Calculated properties

| formula | symmetry | case | theory | remark | highest-frequency Γ mode without LO–TO splitting [cm^-1] | experimental value |
|---|---|---|---|---|---|---|
| Li2ZrF6 | No. 162 | - | r²SCAN | without LO-TO splitting | 579 | - |
| NiCuTe | No. 216 | external pressure of 10 GPa | LDA | without LO-TO splitting | 265 | - |
| YInAl2N4 | No. 82 | +3% biaxial strain parallel to (001) | PBEsol | without LO-TO splitting | 666 | - |
| BaTiO3 | No. 38 | - | r²SCAN | without LO-TO splitting | 545 | highest zone-centre phonon 532 cm⁻¹ (Raman scattering) |
| Ge5Si2C | No. 35 | external pressure of 4 GPa | PBEsol | without LO-TO splitting | 621 | - |
| Al3As2Sb | No. 119 | - | PBEsol | without LO-TO splitting | 366 | - |
| D022 VAl3 | - | - | PET-OMat-S (machine-learned potential) | without LO-TO splitting | 384 | - |
| In5P2As3 | No. 8 | external pressure of 6 GPa | PBEsol | without LO-TO splitting | 351 | - |
| BaCaAu2P2 | P-3m1 | - | PBEsol | without LO-TO splitting | 234 | - |
| MgCdSn2P2As2 | No. 1 | under uniaxial strain of +3% in the [100] direction | HSEsol | without LO-TO splitting | 356 | - |
| Cu3AsS4 | No. 215 | +1.6% biaxial strain parallel to (001) | PBEsol | without LO-TO splitting | 326 | - |
| AlB2N3 | No. 8 | - | r2SCAN+rVV10 | without LO-TO splitting | 1319 | - |